Calculated properties

With r²SCAN+rVV10, we obtain for Zn14As2S17 (space group Cm, monoclinic) a cell volume per atom of 20.3 Å3/atom.

Calculations on Pb2CdTeO6 (space group R-3, rhombohedral) with HSE06 yield a cell volume per atom of 14.1 Å3/atom.

With r2SCAN, we obtain for thallium tellurite (Tl2TeO3) (space group P3, trigonal) a cell volume per atom of 22.0 Å3/atom. In experiments on Tl2TeO3 (Pban), the volume is 20.07 Å³/atom (diffraction).

Calculations on KPtZn (space group P4/nmm) with r2SCAN yield a cell volume per atom of 24.4 Å3/atom.

Calculations on ThRhBi (space group F-43m, cubic) with r2SCAN yield a cell volume per atom of 26.1 Å3/atom.

With r2SCAN, we obtain for LiAgIn2 (space group F-43m, cubic) a cell volume per atom of 20.3 Å3/atom.

Calculations on CuGe2P2 (space group P1, triclinic) with r2SCAN yield a cell volume per atom of 19.2 Å3/atom.

Calculations on LiB3 (space group I4/mcm, tetragonal) with r2SCAN yield a cell volume per atom of 9.3 Å3/atom.

Calculations on ZrNbO3(PO4) (space group P-3, trigonal) with r2SCAN yield a cell volume per atom of 18.2 Å3/atom.

Calculations on K2Pb2S3 (space group I2_13, cubic) with PBEsol yield a cell volume per atom of 30.4 Å3/atom.

Calculations on LiHgB3O6 (space group P-1, triclinic) with HSE06 yield a cell volume per atom of 13.7 Å3/atom.

With r²SCAN+rVV10, we obtain for CsBa2I4Cl (space group I4/mcm, tetragonal) a cell volume per atom of 41.7 Å3/atom.

Calculations on TlSeH (space group I4/m, tetragonal) with r2SCAN yield a cell volume per atom of 23.3 Å3/atom.

With r²SCAN+rVV10, we obtain for Hf2Ti2Cu (space group I4/mmm) a cell volume per atom of 18.0 Å3/atom.

Calculations on KNi2As2 (space group I4/mmm) with r2SCAN yield a cell volume per atom of 20.1 Å3/atom.

With HSE06, we obtain for MgPt3O6 (space group Cmmm, orthorhombic) a cell volume per atom of 11.1 Å3/atom.

Calculations on Li6AgAlSn (space group P3m1) (no spin) with r2SCAN yield a cell volume per atom of 16.7 Å3/atom.

Calculations on Li2LuYO4 (space group P4/mmm, tetragonal) with r2SCAN yield a cell volume per atom of 10.6 Å3/atom.

Calculations on B2O3 (space group P32) with r²SCAN+rVV10 yield a cell volume per atom of 11.8 Å3/atom. Measurements on B2O3 (P3121) find a volume of 9.05 Å³/atom (diffraction).

With r2SCAN, we obtain for CdGeN2 (space group Pna21) a cell volume per atom of 13.1 Å3/atom.

With r2SCAN, we obtain for Li2SrAg2 (space group I4/mmm, tetragonal) a cell volume per atom of 23.5 Å3/atom.

Calculations on MgMn2F6 (space group R-3) with r²SCAN+U yield a cell volume per atom of 15.0 Å3/atom.

Calculations on Li2ZnAl (space group Fm-3m) with r2SCAN yield a cell volume per atom of 14.6 Å3/atom.

With r2SCAN, we obtain for Tl5Te2Br (space group I4/mcm, tetragonal) a cell volume per atom of 34.2 Å3/atom.

Calculations on zinc aluminate spinel (space group Fd-3m, cubic) with HSE06 yield a cell volume per atom of 9.4 Å3/atom. In the lab, it shows a volume of 9.44 Å³/atom (diffraction).

Calculations on RbCaI3 (space group Pnma, orthorhombic) with r2SCAN yield a cell volume per atom of 42.6 Å3/atom.

With r2SCAN, we obtain for defect chalcopyrite CdIn2Te4 (space group I-4) a cell volume per atom of 36.4 Å3/atom. As measured, CdIn2Te4 (I-4) has a volume of 34.10 Å³/atom (diffraction).

Calculations on Zr2Be2GeSi (space group P-6m2, hexagonal) with r²SCAN+rVV10 yield a cell volume per atom of 14.8 Å3/atom.

With rev-vdW-DF2, we obtain for RbLiSnO2 (space group C2/m, monoclinic) a cell volume per atom of 18.9 Å3/atom.

With r2SCAN, we obtain for PdAg2Au (space group P4/mmm, tetragonal) a cell volume per atom of 16.7 Å3/atom.

With r2SCAN, we obtain for Cu3NbPdTe4 (space group P-43m, cubic) a cell volume per atom of 24.7 Å3/atom.

With HSE06, we obtain for AgAuSe (space group Cmme, orthorhombic) a cell volume per atom of 28.1 Å3/atom.